DFT results

crystal; symmetry; system; functional; remark; result; expt.
chalcopyrite silver aluminium diselenide; -; -; MACE-MPA-0+D3(BJ) (machine-learned potential); -; formation energy -0.59 eV per atom; -
KNaZnSe2; C2/c; -; r2SCAN; -; volume 27.8 Å³ per atom; -
Zn6CuV; P4/mmm; neutral vanadium on the zinc site (next to 2 Cu, 2 V and 8 Zn), 32-atom supercell, elemental reference states; HSE06; doubtful: it includes the strain energy of another functional's geometry; formation energy 0.37 eV; -
Pt2CoNiAl6; Pm; -; SG4; -; volume 14.7 Å³ per atom; -
Mo3Ta2S10; -; neutral molybdenum on the tantalum site (site 2 of 2) in a sheet, 30-atom supercell, elemental reference states; optB88-vdW; doubtful: it includes the strain energy of another functional's geometry; formation energy 0.66 eV; -
ZnSr2Sb2; Cmc21; substitutional gallium impurity at the zinc site, sublattice concentration 1/6; r2SCAN; -; "lattice constant a 4.711 Å; lattice constant b 17.46 Å; lattice constant c 7.914 Å; mean distance from the doped site to its 4 nearest neighbours 2.863 Å; change in volume per atom 0.544 %"; -
SnGe7S2Se4Te2; I4mm; -; PBEsol; doubtful: the cell and its end members may not have kept one structure; energy of mixing from Sn4SSe2Te and Ge4SSe2Te in the P4mm structure -2.380 meV/atom; -
FePd7; Fm-3m; neutral Fe-on-Pd antisite (next to 12 Pd), 32-atom cell, Fe-rich; HSE06; doubtful: it includes the strain energy of another functional's geometry; formation energy -1.76 eV; -
GaLiSi; F-43m; -; r2SCAN; -; volume 16.5 Å³ per atom; volume = 18.83 Å³/atom (diffraction)
Ta2FeS6; Cm; -; HSE06+D3; -; "lattice constant a 5.546 Å; lattice constant b 9.604 Å; lattice constant c 6.487 Å; density 6.114 g/cm³; mean distance to the nearest neighbour 2.333 Å; β of the conventional cell 106.5 °"; -
RuTlTeO6; P312; neutral He interstitial, 27-atom cell; HSE12; -; "net spin moment of the cell 3.074 μB; largest spin moment on one atom 1.209 μB"; -
Ba2CN2Br2; C2/m; -; HSE06; -; shortest distance between two atoms 1.229 Å; -
SnTe2 (tin ditelluride); Pa-3; substitutional antimony impurity at the tellurium site, sublattice concentration 1/16; optPBE-vdW; doubtful: it includes the strain energy of another functional's geometry; substitution energy 0.23 eV; -
GaRhO4; I41md; -; HISS; doubtful; calculated band gap 0.43 eV; -
AlY2LaC; P2/m; substitutional zirconium impurity at the lanthanum site, sublattice concentration 1/6; mBEEF; doubtful: it includes the strain energy of another functional's geometry; substitution energy -0.52 eV; -
Ga6MoHf; P4/mmm; substitutional titanium impurity at the hafnium site, sublattice concentration 1/4; BEEF-vdW; -; density of states within about 0.4 eV of the Fermi level 0.422 states/eV per atom; -
Au3Ag; Cmmm; Li substituting for Ag, 1 in 8; r2SCAN+SOC; -; density of states within about 0.4 eV of the Fermi level 0.272 states/eV per atom; -
IrB3; P-6m2; neutral B vacancy (6-fold site), 72-atom cell; HSE06; -; density of states within about 0.4 eV of the Fermi level 0.292 states/eV per atom; -
A15 Ta3Au; Pm-3n; Zn substituting for Au, 1 in 8; PBEsol; -; density of states within about 0.4 eV of the Fermi level 1.048 states/eV per atom; -
CeScSb; I4/mmm; -; PBEsol; -; "density of states within about 0.2 eV of the Fermi level 3.729 states/eV per atom; spin polarisation near the Fermi level 61.46 %; largest spin moment on one atom 0.925 μB"; -
Mg2SiO4 (dimagnesium silicate); Cmc21; substitutional germanium impurity at the magnesium site (6-fold site), sublattice concentration 1/20; DD-RSH-CAM; -; "calculated widest gap near the Fermi level 6.058 eV; calculated gap between filled and empty levels 6.058 eV"; undoped Mg2SiO4 (forsterite, Pnma): band gap = 8.8 eV
Ta4SrO11; P6322; substitutional tellurium impurity at the tantalum site (site 2 of 2), sublattice concentration 1/8; HSE06; doubtful; calculated widest gap near the Fermi level 1.904 eV; -
SnPdS4; C2/m; -; r2SCAN+D3(BJ); -; "lattice constant a 11.24 Å; lattice constant b 3.604 Å; lattice constant c 6.184 Å"; -
Ga2ZrSc2; P4/mbm; -; PET-OMAD-S (machine-learned potential); -; volume 19.4 Å³ per atom; -